Calculated properties

Within GGA-PBE, a slab cut parallel to the (10-11) plane of LaGa₂ (about 9 Å thick, with Pd for the outermost Ga) is found to have a WF of 3.44 eV.
Within GGA-PBE, the orthorhombic PdNiGe₂ (010) surface (Pmc2₁) (5.9 Å film) is found to have a WF of 4.21 eV.
Within GGA-PBEsol, the rock-salt scandium phosphide (110) surface (Fm-3m) (7.4 Å film) is found to have a WF of 4.20 eV.
The (11-20) surface plane of hexagonal iron selenide (FeSe) (P6₃/mmc) (7.4 Å film) was studied in GGA-PBEsol, where its WF equals 4.65 eV. In experiments on FeSe (P4/nmm), the work function is 5.05 eV (on the (001) face, by laser photoemission, on a cleaved crystal).
Within GGA-PBEsol, the rhombohedral WTiC₂ (10-10) surface (R-3m) (4.4 Å film) is found to have a WF of 4.34 eV.
Within r²SCAN, the hexagonal MgYAg (10-10) surface (P-62m) (6.5 Å film) is found to have a WF of 3.06 eV.
Within GGA-PBE, the L21 NbFe₂Al (110) surface (6.3 Å film) (remark: doubtful) is found to have a WF of 4.53 eV.
The (001) surface of B20 RuGe (P213) (9.7 Å film) was studied in GGA-PBEsol, where its WF equals 4.67 eV.
The (010) surface of TiSi (Cmmm) (8.4 Å film) was studied in GGA-PBE, where its WF equals 3.60 eV.
Within GGA-PBEsol, the hexagonal Nb₃Te₄ (0001) surface (P6₃/m) (9.0 Å film) is found to have a WF of 4.43 eV.
The (110) surface plane of copper (Cu) (3.8 Å film) was studied in GGA-PBEsol, where its WF equals 4.60 eV. Measurements on it find a work function of 4.7 eV (fcc, (110) face).
Within GGA-PBE, the orthorhombic dicobalt silicide (010) surface (5.6 Å film) is found to have a WF of 4.84 eV.